Computed values

CdCl₂ (R-3m), (0001)-plane biaxial strain: -1% by DFT (LDA) → energy relative to the unstrained structure 1.035 meV/atom, mean in-plane stress (negative in compression) -0.714 GPa
WMoSe₃Te, nanosheet by HSE03 → theoretical E_g 1.67 eV
GeSe (Cmcm) by DFT (LDA) (remark: doubtful) → theoretical E_g 0.32 eV [observed: GeSe (Pnma): band gap 1.08 eV (powder, optical reflectance)]
LiNO₃ (R-3c), uniaxial [11-20] strain of +2.25% by DFT (LDA) → theoretical E_g^dir 3.294 eV
MgZnSe₂ (R-3m), uniaxial [0001] strain of -1% by DFT-PBEsol → energy relative to the unstrained structure 0.605 meV/atom, uniaxial stress (tension positive) -0.991 GPa
CaTiO₃ (Amm2) by DFT-PBE → cell volume per atom 12.0 Å³ per atom [observed: CaTiO3 (Pnma): volume 11.18 Å³/atom (diffraction)]
LaPbAlTiO6 (F-43m) by DFT-PBE → theoretical E_g 2.58 eV
layered hexagonal AlN, uniaxial [0001] strain of +1.2% by DFT-PBE → cell volume per atom 10.0 Å³ per atom [observed: unstrained AlN (P63mc): volume 10.43 Å³/atom (diffraction)]
Zr₅S₈Se₂ (P-3m1) by DFT-PBEsol (remark: doubtful: the gap is so narrow that the bands may be inverted) → electron effective mass m* 0.49 m₀
Ti3Mn (Pm-3m) by AM05 → ΔE_f 0.10 eV atom⁻¹
MnBr₂ (P-3m1) by rev-vdW-DF2 (remark: not the ground state) → magnetic moment 1.67 μB per atom
ScInAlN₃ (I4mm) by PET-MAD-S 1.6+D3(BJ) (machine-learned potential) → cell volume per atom 10.7 Å³ per atom
Pt₂Se₃Te (P3m1) by PBE+D3(BJ) → ΔE_f -0.37 eV atom⁻¹
KFe₂BiAs (I4mm), (100)-plane biaxial strain: +2.25% by DFT-PBEsol → near-Fermi-level density of states (DOS, window half-width ≈ 0.2 eV) 0.476 states/eV per atom, electron spin polarization in an energy window around E_F 14.63 %, largest atomic spin magnetic moment 1.953 μ_B, mean in-plane stress (negative in compression) -0.164 GPa
CsW2O6 (Fd-3m), +2% biaxial strain in the (001) plane by DFT-PBE → energy relative to the unstrained structure 8.259 meV/atom, mean in-plane stress (negative in compression) 4.503 GPa
GeSnN₂ (R-3m) by DFT-r2SCAN → ΔE_f 0.61 eV atom⁻¹
AgPbAs (P42/mmc), at 3 GPa by r2SCAN+SOC (remark: doubtful) → near-Fermi-level density of states (DOS, window half-width ≈ 0.2 eV) 0.254 states/eV per atom
CsCl-type RbBr (Pm-3m), uniaxial [110] strain of +0.75% by DFT-r2SCAN → cell volume per atom 35.3 Å³ per atom [observed: unstrained RbBr (Fm-3m): volume 40.65 Å³/atom (diffraction)]
half-Heusler ZrNiSn by DFT-PBEsol → cell volume per atom 18.6 Å³ per atom [observed: volume 19.04 Å³/atom (diffraction)]
Ge₂As₂Te₅ (P3m1), P3m1-type order, 29% pairs of dissimilar atoms by DFT-r2SCAN → near-Fermi-level density of states (DOS, window half-width ≈ 0.4 eV) 0.143 states/eV per atom
CdAl₄As₄S (R3m) by DFT (LDA) → orientationally averaged effective hole mass (harmonic average) 0.263 m₀
TaS₂, nanosheet, in-plane strain: +2%, biaxial by DFT-PBEsol → E_vac − E_F 5.11 eV
2H-WS₂ (P6₃/mmc) by rev-vdW-DF2 → polycrystalline shear modulus in the Voigt-Reuss-Hill approximation 42.19 GPa, VRH Young's modulus 101.7 GPa, elastic stiffness c11 241.2 GPa, elastic stiffness c12 53.45 GPa, elastic stiffness c13 10.05 GPa [observed: WS2 (P63/mmc): Young's modulus 302.4 GPa (monolayer)]
FePtNi₂ (Pmma), (100)-plane biaxial strain: +1.5% by DFT-PBEsol → magnetic moment 1.19 μB per atom